Task: estimate the EV93 result for a (010)-oriented surface of Sc<sub>5</sub>BiTe<sub>4</sub> [Immm, No. 71] (t<sub>film</sub> = 8.8 Å).
Answer: workfunction 2.84 eV

Task: estimate the PBEsol+D3(BJ) result for ZnAl2O4 spinel [Fd-3m].
Answer: calculated largest E<sub>g</sub> near the Fermi energy 4.005 eV and calculated energy gap between occupied and unoccupied states 4.005 eV

Task: estimate the r2SCAN+rVV10 result for SrRhPdP<sub>2</sub> [I-4m2, No. 119].
Answer: D(E) averaged from about 0.2 eV below to about 0.2 eV above E<sub>F</sub> 0.578 states/eV per atom

Task: estimate the PET-OMat-S (machine-learned potential) result for orthorhombic MnAl<sub>6</sub>.
Answer: average volume per atom 15.3 Å³/atom

Q: What does r2SCAN meta-GGA give for Nb substituting for Sc in C15 ScIr2 [Fd-3m] (1 in 8)?
A: The substitutional energy is 1.88 eV.

Q: What does TASK give for Ga substituting for Ge (next to 2 S and 4 Se) in a sheet of Sn2Ge2S3Se5 (1 in 4) (remark: doubtful)?
A: The workfunction is 6.52 eV.

Q: What does DFT (PBEsol) give for a (001)-oriented surface of orthorhombic perovskite scandium chromite (t<sub>film</sub> = 10.0 Å) (remark: not the ground state)?
A: The largest atomic spin magnetic moment is 2.408 μB.

Q: What does SG4 give for a (10-10)-oriented surface of Sc<sub>3</sub>IrO [R-3c, No. 167] (t<sub>film</sub> = 7.0 Å)?
A: The workfunction is 3.02 eV.

Q: What does DFT (PBEsol) give for PbCd<sub>3</sub>Se<sub>4</sub> [I-42m, No. 121]?
A: The ΔE<sub>f</sub> is -0.47 eV/atom.

Q: What does SevenNet-0 (machine-learned potential) give for a (110)-oriented surface of Ba<sub>4</sub>Mg<sub>5</sub>La [P4/mmm, No. 123] (t<sub>film</sub> = 11.8 Å)?
A: The surface energy γ is 0.17 J/m^2.

Task: estimate the DFT (PBEsol) result for a (100)-oriented surface of PtAu<sub>3</sub>In<sub>2</sub> [C2/m, No. 12] (t<sub>film</sub> = 12.7 Å).
Answer: surface energy γ 1.01 J/m^2

Q: What does EAM (force field) give for Ag5Cu3 [R-3m]?
A: The bulk elastic modulus is 118 GPa.

Q: What does r2SCAN meta-GGA give for the (100) surface of Zr2Ni2Sn [P42/mnm] (7.0 Å film)?
A: The surface energy γ is 1.97 J/m^2.

Q: What does MS-PBEl give for CaPtGe [P2<sub>1</sub>3, No. 198] (remark: doubtful: it includes the strain energy of another functional's geometry)?
A: The ΔE<sub>f</sub> is -0.88 eV/atom.

Q: What does DFT-LDA give for silver arsenate [P-43n, No. 218] (remark: doubtful: it includes the strain energy of another functional's geometry)?
A: The ΔE<sub>f</sub> is -0.70 eV/atom.
When it is measured, the formation enthalpy is -634 kJ/mol (powder, 298 K, tabulated standard enthalpy).

Q: What does r2SCAN meta-GGA give for a neutral Ir vacancy defect in IrNi<sub>5</sub> [Amm2, No. 38] (supercell size: 36 atoms)?
A: The D(E) averaged from about 0.4 eV below to about 0.4 eV above E<sub>F</sub> is 1.256 states/eV per atom, the spin polarization near the Fermi level is -65.32 %, the net spin magnetisation per cell is 26.93 μB and the largest atomic spin magnetic moment is 0.913 μB.